First-principles data

Formula & Symmetry & Case & Method & Remark & Highest zone-center phonon [cm⁻¹] & expt. \\
\hline
monoclinic Ag$_3$Na$_2$Br$_5$ & C2/m & - & r2SCAN & without LO-TO splitting & 169 & - \\
CaLaIr & P3m1 & - & r2SCAN & without LO-TO splitting & 180 & - \\
tetragonal AlAg$_2$Pd$_2$ & I4/mmm & [100]–[001] shear strain: +4.5% & PBEsol & without LO-TO splitting & 342 & - \\
cubic dicalcium silicide & - & - & PET-OMat-S (machine-learned potential) & without LO-TO splitting & 212 & - \\
rhombohedral ZnCd$_4$S$_4$Se & R3m & - & r2SCAN & without LO-TO splitting & 320 & - \\
cubic CuNi & Pm$\bar{3}$m & lattice parameters set to PdCu values & HSE06 & without LO-TO splitting & 191 & - \\
tetragonal Cr$_7$Ta & I4/mmm & - & HSE06 & without LO-TO splitting & 364 & - \\
CdZn3Se2Te2 & Pm & -2.4% biaxial strain in the (010) plane & PET-MAD-S 1.6 (machine-learned potential) & without LO-TO splitting & 222 & - \\
monoclinic bismuth tetroxide & C2/c & -1.6% uniaxial deformation along [100] & r2SCAN & without LO-TO splitting & 671 & - \\
tetragonal TiGeO$_4$ & I4$_1$/a & - & PBEsol & without LO-TO splitting & 786 & - \\
tetragonal SnMgCuAgTe$_4$ & I$\bar{4}$ & - & PBEsol & without LO-TO splitting & 253 & - \\
orthorhombic ordered Sc$_{0.5}$In$_{0.5}$N & Pmmn & - & PBEsol & without LO-TO splitting & 567 & - \\
AuIn & Pnma & - & MACE-MPA-0 (machine-learned potential) & without LO-TO splitting & 127 & - \\
rhombohedral VBiSrBaO$_6$ & R3 & lattice parameters set to BaSrBiSbO$_6$ values & PET-OMat-S (machine-learned potential) & without LO-TO splitting & 702 & - \\
cubic ordered RbCl$_{0.25}$Br$_{0.75}$ & Pm$\bar{3}$m & -2.4% uniaxial deformation along [110] & BEEF-vdW & without LO-TO splitting & 98 & - \\
orthorhombic IrNiRu$_2$Sr$_2$As$_4$ & C222 & (010) biaxial strain, ε$_∥$ = -3.6%, ε$_⊥$ = 0 & r2SCAN & without LO-TO splitting & 310 & - \\
monoclinic V$_2$MgS$_6$ & C2/m & - & PBEsol & without LO-TO splitting & 536 & - \\
orthorhombic Cd$_2$Hg$_2$MgS$_5$ & Imm2 & - & r2SCAN & without LO-TO splitting & 353 & - \\
monoclinic Sc$_2$SrBaS$_6$ & Cm & - & r2SCAN & without LO-TO splitting & 459 & - \\
tetragonal CoFeSrSi$_2$ & I$\bar{4}$m2 & ε$_{biax}$ = +2.25% in the (001) plane & PET-OMat-S (machine-learned potential) & without LO-TO splitting & 381 & - \\
trigonal Zn$_3$Hg$_2$Cd$_3$S$_8$ & P3m1 & ε$_{biax}$ = -2% in the (0001) plane & PBEsol & without LO-TO splitting & 342 & - \\
rhombohedral CuFeSr$_2$O$_6$ & R$\bar{3}$ & lattice parameters set to Sr$_2$FeAuO$_6$ values & r2SCAN & doubtful; without LO-TO splitting & 544 & - \\
tetragonal GaSb$_4$P$_2$As$_3$ & I$\bar{4}$m2 & - & r2SCAN & without LO-TO splitting & 328 & - \\
rhombohedral Ir$_3$NbSi$_4$ & R3 & - & r2SCAN & without LO-TO splitting & 446 & - \\
tetragonal SnSrK$_2$S$_4$ & I$\bar{4}$2m & - & PBEsol & without LO-TO splitting & 323 & - \\
trigonal Ga$_2$In$_2$PSb$_3$ & P3m1 & +1.6% uniaxial deformation along [0001] & PBEsol & without LO-TO splitting & 298 & - \\
In4AlP3Sb2 & Imm2 & at 8 GPa & r2SCAN & without LO-TO splitting & 429 & - \\
orthorhombic Cd3SSeTe & Imm2, No. 44 & - & Stillinger-Weber (force field) & without LO-TO splitting & 363 & - \\
rhombohedral SnGe$_2$C & R3m & - & PBEsol & without LO-TO splitting & 595 & - \\
Al5C3N & P63mc & +1% uniaxial strain along [11-20], other dimensions held & r2SCAN & without LO-TO splitting & 890 & unstrained Al5C3N (P63mc): highest zone-centre phonon = 855 cm⁻¹ (powder, Raman backscattering) \\
monoclinic In$_2$Ba$_3$As$_4$ & C2/m & - & PBEsol & without LO-TO splitting & 188 & - \\
rhombohedral Cu$_3$Co & R$\bar{3}$m & lattice parameters set to CoPt$_3$ values & PET-OMat-S (machine-learned potential) & without LO-TO splitting & 157 & - \\